First-principles data

[r2SCAN] tetragonal NaLaOSe (P4/nmm, #129) (remark: without LO-TO splitting): maximum zone-center phonon frequency (no LO-TO splitting) = 457 cm-1
[LDA] tetragonal ordered Sn0.125Ge0.875 (I-42m, #121) (remark: without LO-TO splitting): maximum zone-center phonon frequency (no LO-TO splitting) = 285 cm-1 [measured: Sn0.125Ge0.875 (alloy, diamond cubic, biaxially strained, Fd-3m): highest zone-centre phonon 291.1 cm⁻¹ (film, 300 K, Raman spectroscopy)]
[PBEsol] monoclinic BiLuLi2Te4 (P2/m, #10) (remark: without LO-TO splitting): maximum zone-center phonon frequency (no LO-TO splitting) = 218 cm-1
[LDA] hexagonal BiTiS2 (P-6m2, #187) (remark: without LO-TO splitting): maximum zone-center phonon frequency (no LO-TO splitting) = 425 cm-1
[r2SCAN] SnPbSi (Imm2), on the lattice of SnGeSi (remark: without LO-TO splitting): maximum zone-center phonon frequency (no LO-TO splitting) = 489 cm-1
[PBEsol] GaAl3N4 (R3m), at 12 GPa (remark: without LO-TO splitting): maximum zone-center phonon frequency (no LO-TO splitting) = 867 cm-1
[PET-MAD-S 1.6 (machine-learned potential)] tetragonal HgBaSbH (P4/nmm, #129), lattice parameters set to BaHgAsH values (remark: without LO-TO splitting): maximum zone-center phonon frequency (no LO-TO splitting) = 778 cm-1
[PBEsol] monoclinic ZnSiPSb (Cc, #9), (001) biaxial strain, ε = +1.5% (remark: without LO-TO splitting): maximum zone-center phonon frequency (no LO-TO splitting) = 451 cm-1
[HSE06+D3] tetragonal Cd4Cl3FAt4 (I-42m, #121) (remark: without LO-TO splitting): maximum zone-center phonon frequency (no LO-TO splitting) = 294 cm-1
[r2SCAN] HgGa2S2Se2 (C2), +4.5% shear strain between [100] and [010] (remark: without LO-TO splitting): maximum zone-center phonon frequency (no LO-TO splitting) = 348 cm-1
[r2SCAN] tetragonal CuRh2Hf3 (P4/mmm, #123), lattice parameters set to Hf3Co2Cu values (remark: without LO-TO splitting): maximum zone-center phonon frequency (no LO-TO splitting) = 179 cm-1
[r2SCAN] BiCrO3 (R3c) (remark: without LO-TO splitting): maximum zone-center phonon frequency (no LO-TO splitting) = 697 cm-1
[PBEsol] tetragonal ordered Ge0.25Sn0.75 (I-42d, #122) (remark: without LO-TO splitting): maximum zone-center phonon frequency (no LO-TO splitting) = 220 cm-1
[PET-OMAD-S+D3(BJ) (machine-learned potential)] rhombohedral La4Ba2SO7 (R3m, #160), (0001) plane strained biaxially by +4.5%, remaining dimensions unchanged (remark: without LO-TO splitting): maximum zone-center phonon frequency (no LO-TO splitting) = 462 cm-1
[PBEsol] tetragonal Ni2Cu2Ti (I4/mmm, #139) (remark: without LO-TO splitting): maximum zone-center phonon frequency (no LO-TO splitting) = 269 cm-1
[HISS] cubic Cu4AgRh (F-43m, #216) (remark: without LO-TO splitting): maximum zone-center phonon frequency (no LO-TO splitting) = 352 cm-1
[LDA] cubic AlZnMgCa (F-43m, #216), at 6 GPa (remark: without LO-TO splitting): maximum zone-center phonon frequency (no LO-TO splitting) = 303 cm-1
[PBEsol] orthorhombic SnHfO4 (Pmn2_1, #31) (remark: without LO-TO splitting): maximum zone-center phonon frequency (no LO-TO splitting) = 670 cm-1
[HSE06] Y3Si2 (P4/mbm) (remark: without LO-TO splitting): maximum zone-center phonon frequency (no LO-TO splitting) = 311 cm-1
[r2SCAN+rVV10] α-GeSe, (001) biaxial strain, ε = -0.5% (remark: without LO-TO splitting): maximum zone-center phonon frequency (no LO-TO splitting) = 237 cm-1 [measured: unstrained GeSe (gamma, hexagonal layered, P63mc): highest zone-centre phonon 269 cm⁻¹ (Raman spectroscopy)]
[r2SCAN] CuAgZnGeS4 (I-4), +2.25% shear strain between [110] and [001] (remark: without LO-TO splitting): maximum zone-center phonon frequency (no LO-TO splitting) = 366 cm-1
[r2SCAN] trigonal Co2ZrP2 (P-3m1, #164), at 1.5 GPa (remark: without LO-TO splitting): maximum zone-center phonon frequency (no LO-TO splitting) = 411 cm-1
[MACE-MPA-0 (machine-learned potential)] hexagonal WSi2, ε_[1-100] = -1%, uniaxial (remark: without LO-TO splitting): maximum zone-center phonon frequency (no LO-TO splitting) = 431 cm-1 [measured: WSi2 (I4/mmm): highest zone-centre phonon 450 cm⁻¹ (film, Raman scattering)]
[PBEsol] WSiC2 (Pmn21) (remark: without LO-TO splitting): maximum zone-center phonon frequency (no LO-TO splitting) = 821 cm-1
[r2SCAN+D3(BJ)] monoclinic Sn3S4Se2 (C2/m, #12), ε_[010] = -3%, uniaxial (remark: without LO-TO splitting): maximum zone-center phonon frequency (no LO-TO splitting) = 336 cm-1
[PBEsol] tetragonal PtIr (P4/nmm, #129) (remark: without LO-TO splitting): maximum zone-center phonon frequency (no LO-TO splitting) = 210 cm-1
[PET-OMAD-S (machine-learned potential)] SrLa2Hg3 (P4/mmm) (remark: without LO-TO splitting): maximum zone-center phonon frequency (no LO-TO splitting) = 109 cm-1
[r2SCAN+D3(BJ)] TiPt2S3Se3 (Cm) (remark: without LO-TO splitting): maximum zone-center phonon frequency (no LO-TO splitting) = 398 cm-1
[optB88-vdW] tetragonal V3S2 (I4/mmm, #139), at 6 GPa (remark: without LO-TO splitting): maximum zone-center phonon frequency (no LO-TO splitting) = 402 cm-1
[r2SCAN+D3(BJ)-ATM] monoclinic NbCuO3 (C2/m, #12), (100) biaxial strain, ε = +3% (remark: without LO-TO splitting): maximum zone-center phonon frequency (no LO-TO splitting) = 885 cm-1
[r2SCAN] hexagonal CoIrNb (P6_3/mmc, #194) (remark: without LO-TO splitting): maximum zone-center phonon frequency (no LO-TO splitting) = 247 cm-1
[PET-OMAD-S (machine-learned potential)] hexagonal ScRbO2 (P6_3/mmc, #194), +2% strain along the [1-100] axis, no transverse cell relaxation (remark: without LO-TO splitting): maximum zone-center phonon frequency (no LO-TO splitting) = 581 cm-1